Simulation summary

Measurements on K2SrTa2O7 (I4/mmm) find an optical gap of 3.8 eV (roughly, at an unstated temperature, by diffuse reflectance, on a powder). At the hybrid DFT (HSE06) level, K2SrTa2O7 (I4/mmm) shows a calculated bandgap of 3.54 eV.